First-principles data

Within HSE06, SbNO (space group I212121) is found to have a theoretical Eg^dir of 2.782 eV.
Within HSE06, tetragonal BaMg2Cu2 (space group I4/mmm) (+1.5% [001] uniaxial strain, lateral dimensions fixed) is found to have a wavenumber of the lowest-lying optical phonon at the Brillouin zone centre (negative if imaginary) of 86.79 cm-1.
Within rMS-RPBEl, alpha-TiAu is found to have an atomic volume of 16.8 Å³/atom. Measurements on TiAu (Pm-3m) find a volume of 17.23 Å³/atom (diffraction).
orthorhombic ScPdSi (space group Pnma) was studied in PET-OMAD-S (machine-learned potential), where its bulk modulus B equals 130 GPa.